Calculated properties

Within PBEsol, Fe3N (P6322) (spins 90° spiral) is found to have a net magnetic moment of 0.00 μB per atom. As measured, Fe3N (P6322) has a saturation moment per atom of 1.5 μB (spontaneous magnetisation).

Within PBEsol, MnO6WZn2 (P21/c) is found to have a net magnetic moment of 0.50 μB per atom.